{"formula": "MoS2", "case": "sheet, -1.6% uniaxial strain in its plane, at right angles to a shortest lattice vector", "xc": "HSE06@PBE", "computed E_g [eV]": 2.46}
{"formula": "ordered Hf0.2Ti0.8Se2", "sg": "P-3m1", "xc": "SCAN", "computed E_g [eV]": 0.00}
{"formula": "wurtzite BP", "sg": "P6_3mc", "observed": "BP (F-43m): band gap 2.1 eV", "xc": "HSE06 hybrid DFT", "computed E_g [eV]": 1.80}
{"formula": "Mo2Se3Te", "sg": "Imm2", "case": "+1.5% biaxial strain in the (010) plane", "observed": "Mo2Se3Te (alloy, P63/mmc): optical gap 1.42 eV (1 layer, photoluminescence peak)", "xc": "r2SCAN+rVV10", "computed E_g [eV]": 0.67}
{"formula": "Pb2MgS2Se", "sg": "P3m1", "xc": "HSE06 hybrid DFT", "computed E_g [eV]": 0.92}
{"formula": "orthorhombic SiS2", "xc": "HSE06@PBE", "computed E_g [eV]": 3.71}
{"formula": "VMoS3Se", "sg": "P3m1", "case": "same cell size and shape as TaMoS3Se", "xc": "r2SCAN+rVV10", "computed E_g [eV]": 0.00}
{"formula": "ZrSi2N4", "sg": "Pm", "xc": "PBE0@PBE", "computed E_g [eV]": 4.18}
{"formula": "Nb2Cd3Sb4", "sg": "P-43m", "xc": "DFT-LDA", "computed E_g [eV]": 0.00}
{"formula": "wurtzite AlSb", "sg": "P63mc", "case": "+0.5% biaxial strain in the (11-20) plane", "observed": "unstrained AlSb (zincblende, F-43m): band gap 1.62 eV", "xc": "AM05", "computed E_g [eV]": 1.04}
{"formula": "wurtzite AlAs", "sg": "P6_3mc", "case": "same cell size and shape as GaAs", "observed": "unstrained AlAs (cubic, F-43m): band gap 2.16 eV (indirect)", "xc": "DFT (PBEsol)", "computed E_g [eV]": 1.60}
{"formula": "NbWHf2O8", "sg": "Pm", "xc": "vdW-DF", "computed E_g [eV]": 0.00}
{"formula": "PdNiZn2", "sg": "P4/mmm", "case": "uniaxial strain ∥ [110]: -1.6%", "xc": "DFT (PBEsol)", "computed E_g [eV]": 0.00}
{"formula": "TaNbO5", "sg": "I4mm", "xc": "DFT (PBE)", "computed E_g [eV]": 1.32}
{"formula": "wurtzite InP", "sg": "P6_3mc", "observed": "InP (P63mc): band gap 1.42 eV (nanostructure, 300 K, photoluminescence)", "xc": "GW (G0W0 from PBE)", "computed E_g [eV]": 1.34}
{"formula": "2H-InAs", "observed": "InAs (wurtzite, P63mc): band gap 0.48 eV (nanostructure, 10 K, polarized photocurrent spectroscopy)", "xc": "DFT-LDA", "computed E_g [eV]": 0.00}
{"formula": "L12 Fe3Ni", "case": "P = 3 GPa", "xc": "DFT (PBEsol)", "computed E_g [eV]": 0.00}
{"formula": "InGaPAs", "sg": "P3m1", "xc": "PBE+SOC", "computed E_g [eV]": 0.30}
{"formula": "ordered Zn0.75Cd0.25S0.5Se0.25Te0.25", "sg": "Cm", "case": "(001)-plane biaxial strain: +1.5%, cell clamped out of plane", "xc": "HSE06@PBE", "computed E_g [eV]": 1.21}
{"formula": "SrHfO3", "sg": "P4/mbm", "observed": "SrHfO3 (cubic perovskite, Pm-3m): band gap 6.1 eV", "xc": "HSE06@PBE", "computed E_g [eV]": 5.53}
{"formula": "GeSiO4", "sg": "Cmmm", "case": "on the lattice of TiSiO4", "xc": "B3LYP", "computed E_g [eV]": 4.73}
{"formula": "PbCdSeTe", "sg": "R3m", "xc": "DFT (PBE)", "remark": "doubtful: so small a gap may close between the k-points", "computed E_g [eV]": 0.02}
{"formula": "Cu3PSb", "sg": "Pmm2", "xc": "PBE+D3(BJ)", "computed E_g [eV]": 0.00}
{"formula": "Zn2SeTe", "sg": "P-6m2", "observed": "ZnSe0.5Te0.5 (alloy, F-43m): band gap 2.12 eV", "xc": "DFT (PBEsol)", "computed E_g [eV]": 0.00}